DFT results

Within vdW-DF-cx, B2 BaTe (-1.5% biaxial strain parallel to (001), zero out-of-plane strain) is found to have a calculated minimum direct band gap of 0.861 eV.
enargite-type Cu3PS4 (biaxial ε∥ = -0.5%, (010) plane) was studied in LDA, where its calculated minimum direct band gap equals 1.366 eV.
Within HSE06, Ge2N2O in Cmc21 is found to have a calculated minimum direct band gap of 4.561 eV.
Within vdW-DF-cx, SrAgAsO4 in Cmcm is found to have a calculated minimum direct band gap of 2.064 eV.
Within HSE06+D3(BJ), BiSAt in P21/m (+4.5% [100] uniaxial strain, lateral dimensions fixed) is found to have a calculated minimum direct band gap of 2.010 eV.
4H-ZnS (at 5 GPa) was studied in evGW@r²SCAN, where its calculated minimum direct band gap equals 4.327 eV. Measurements on ZnS (4H, P63mc) at ambient pressure find a band gap of 3.85 eV.
Within HSE06, Cu2HgSnSe2Te2 in Fmm2 (+1% [010] uniaxial strain, lateral dimensions fixed) (remark: doubtful) is found to have a calculated minimum direct band gap of 0.237 eV.
YScIn2N4 in R-3m was studied in DD-RSH-CAM, where its calculated minimum direct band gap equals 2.941 eV.
Within WC, Li4BaN2 in I41/amd is found to have a calculated minimum direct band gap of 1.046 eV.
BN in F-43m (+1.6% biaxial strain in the (110) plane) was studied in PBEsol, where its calculated minimum direct band gap equals 8.316 eV. When BN (hexagonal (h-BN), P63/mmc) is measured, the smallest direct gap is 6.45 eV (film, doped, 300 K, photocurrent excitation spectroscopy).
NbOClBr2 in C2 (-1.6% uniaxial strain along [100]) was studied in LDA, where its calculated minimum direct band gap equals 1.966 eV.
Ge2STe3 in Cm (+1.6% biaxial strain parallel to (001), zero out-of-plane strain) was studied in PBEsol+D3 (remark: doubtful: the gap is so narrow that the bands may be crossed or inverted), where its calculated minimum direct band gap equals 0.191 eV.
MgTiO3 in Cmcm (using the MgSiO3 cell parameters) was studied in DD-r²SCANH, where its calculated minimum direct band gap equals 4.003 eV. In experiments on unstrained MgTiO3 (geikielite, R-3), the band gap is 3.7 eV.
Within GW (G0W0@r²SCAN), ZnGa2SiN4 in I-42m (using the ZnIn2SiN4 cell parameters) is found to have a calculated minimum direct band gap of 2.803 eV.
ScInN2 in I41/amd was studied in PBEsol, where its calculated minimum direct band gap equals 1.744 eV.
BaSrScNbO6 in Cm was studied in HSE06, where its calculated minimum direct band gap equals 4.409 eV.
CsRbK4Te2H2 in I4/mmm (-4.5% uniaxial strain along [110], other dimensions held) was studied in PBEsol, where its calculated minimum direct band gap equals 2.211 eV.
Within HSE06, Al7P4As2Sb in R3m is found to have a calculated minimum direct band gap of 1.428 eV and an orientationally averaged effective hole mass (harmonic average) of 0.287 m₀.
Within r²SCAN, HgZn7S6Te2 in P3m1 (+2% biaxial strain in the (0001) plane) is found to have a calculated minimum direct band gap of 0.541 eV.
Within r²SCANh, CsNa2BiBr6 in R3 is found to have a calculated minimum direct band gap of 4.571 eV.
Al2CO in P-4m2 (+1.5% biaxial strain in the (001) plane) was studied in HSE06, where its calculated minimum direct band gap equals 2.502 eV.
In4Se3S in R3m was studied in r²SCAN+D3(BJ), where its calculated minimum direct band gap equals 0.913 eV.
Within SOGGA, SnHfSi2O8 in P2/m (using the SnGeSi2O8 cell parameters) is found to have a calculated minimum direct band gap of 2.206 eV.
AlScN2 in C2/m (+1.5% biaxial strain in the (100) plane) was studied in PBEsol, where its calculated minimum direct band gap equals 1.203 eV.